| Formula | Symmetry | System | Functional | Remark | Result | experiment |
|---|---|---|---|---|---|---|
| Pd<sub>3</sub>Ca<sub>4</sub>C<sub>12</sub> | P-3m1, #164 | - | r2SCAN | - | volume per atom 13.8 Å³/atom | - |
| spinel Al<sub>2</sub>ZnS<sub>4</sub> | - | - | G0W0 with spin-orbit coupling | - | calculated E<sub>gap</sub> 4.01 eV | band gap = 3.5 eV (single crystal, 300 K, optical absorption edge) |
| WZnCaO<sub>5</sub> | C2/c, #15 | - | r2SCAN | - | crystal density 4.84 g/cm3; cohesive energy 5.63 eV per atom | - |
| YSbCl3 | P-3 | - | r²SCAN+rVV10 | - | ΔE<sub>f</sub> -2.11 eV per atom | - |
| Na2CaCu2Si2Se6 | C2 | - | derived from HSE06, and from the study of doping limits (r²SCAN+rVV10, against HSE06's band edges) | - | energy difference between the n-type and p-type doping limits 0.61 eV | - |
| In<sub>5</sub>Ni<sub>2</sub>Zr<sub>4</sub> | P2/m, #10 | - | r2SCAN | - | crystal density 7.85 g/cm3; energy above the convex hull of competing phases 13 meV/atom; cohesive energy 4.46 eV per atom; electronic DOS g(E<sub>F</sub>) 0.45 per eV per atom | - |
| Li<sub>2</sub>Ba<sub>3</sub>O<sub>8</sub> | C2/c, #15 | - | HSE06 | - | ΔE<sub>f</sub> -1.71 eV per atom | - |
| (100) Be<sub>5</sub>Sb<sub>2</sub>Te<sub>4</sub> surface | Pnma, #62 | - | r²SCAN+rVV10 | - | surface formation energy 0.58 J m-2 | - |
| Nb<sub>3</sub>O<sub>12</sub>P<sub>2</sub>F | P2<sub>1</sub>/c, #14 | - | r²SCAN+rVV10 | - | shear modulus G 58 GPa; Young's modulus E 135 GPa | - |
| NaCaHO | Pm | - | r2SCAN | - | ΔE<sub>f</sub> -1.73 eV per atom | - |
| TiV2O7 | R-3 | - | r²SCAN+U | - | volume per atom 17.0 Å³/atom | - |
| Ni<sub>7</sub>Na<sub>2</sub>O<sub>14</sub> | R-3, #148 | - | r²SCAN+U | - | maximum local magnetic moment 1.60 Bohr magnetons; net magnetization 0.00 T; energy change from FM to the most stable non-FM ordering -5 meV per magnetic atom | - |
| Ni<sub>2</sub>Ba<sub>2</sub>GeP | Cmc2<sub>1</sub>, #36 | - | r2SCAN | - | maximum local magnetic moment 0.25 Bohr magnetons; net magnetization 0.00 T; absolute spin polarisation at the Fermi level 0.00 %; energy change from FM to the most stable non-FM ordering -6 meV per magnetic atom | - |
| Nd3AsSe3 | R3c | face: (1 0 0) | a search for surface states (r²SCAN+rVV10) | 4f levels left out | calculated part of the energy gap E<sub>g</sub> taken up by surface states 0.41 eV; calculated intrusion of filled surface bands into the bulk gap 0.41 eV; calculated extent of unoccupied surface states into the band gap 0.00 eV | - |
| orthorhombic NiNdO<sub>3</sub> | - | - | r²SCAN+U | - | shear modulus G 78 GPa; Young's modulus E 203 GPa | - |
| Ruddlesden-Popper Ti<sub>2</sub>Ca<sub>3</sub>O<sub>7</sub> | - | - | r2SCAN | - | ΔE<sub>f</sub> -3.40 eV per atom | formation enthalpy = -3950.5 kJ/mol (298 K) |